Computed values

## FePSe in P2₁2₁2
r²SCAN results
formation enthalpy: -0.33 eV/atom

## Sr₂ScO₂(AsO₄) in Cmc2₁
r²SCAN results
formation enthalpy: -2.84 eV/atom

## Y₂InH₂ in I4/mmm
r²SCAN results
formation enthalpy: -0.77 eV/atom

## Cs₂BaCdSb₂ in Pmc2₁
r²SCAN+rVV10 results
formation enthalpy: -0.79 eV/atom

## cupric selenide (CuSe) in Pmmn
r²SCAN+rVV10 results
formation enthalpy: -0.08 eV/atom
experiment: CuSe (P63/mmc): formation enthalpy -39.6 kJ/mol (at 298 K, by calorimetry)

## In₂N in P3m1
r²SCAN+rVV10 results
formation enthalpy: -0.04 eV/atom

## LaReN2 in P4/mmm
r²SCAN+rVV10 results
formation enthalpy: -1.12 eV/atom

## Na₅CaSnSb in Pmm2
r²SCAN+rVV10 results
formation enthalpy: -0.47 eV/atom

## YCF₂ in R3̄m
r²SCAN+D4 results
formation enthalpy: -2.89 eV/atom

## Li₁₀Ni₂Mn₃O₁₅ in C2/m
r²SCAN+U results
formation enthalpy: -1.96 eV/atom

## 1T-NbSe2 in P-3m1
r²SCAN+rVV10 results
formation enthalpy: -0.96 eV/atom

## PtP2S7 in C2
rev-vdW-DF2 results
formation enthalpy: -0.20 eV/atom

## HoOI in P4/nmm
r²SCAN+D4 results
formation enthalpy: -3.08 eV/atom

## ordered Na₀.₅Li₀.₅BaSb in Pmma
r²SCAN+rVV10 results
formation enthalpy: -1.08 eV/atom

## Dy₃GaO₆ in Cmc2₁
r²SCAN results
formation enthalpy: -3.49 eV/atom

## ordered Rb₀.₅Na₀.₅Br in Fd3̄m
r²SCAN+rVV10 results
formation enthalpy: -1.86 eV/atom